C7NBrF4 (Pna21): calculated and measured properties

### Volume
| source | value | notes |
|---|---|---|
| lab | 14.34 Å³/atom | 180 K, diffraction |
| PET-OMAD-S+D3(BJ) (machine-learned potential) | 13.95 Å³/atom | calculated |
| DFT (LDA) | 12.77 Å³/atom | calculated |
| r2SCAN+rVV10 | 13.52 Å³/atom | calculated |
| HSE06+D3 | 14.6 Å³/atom | calculated |
| rVV10 | 13.73 Å³/atom | calculated |
| r2SCAN+D3(BJ)+SOC | 13.88 Å³/atom | calculated |
| r2SCAN+D3(BJ) | 13.88 Å³/atom | calculated |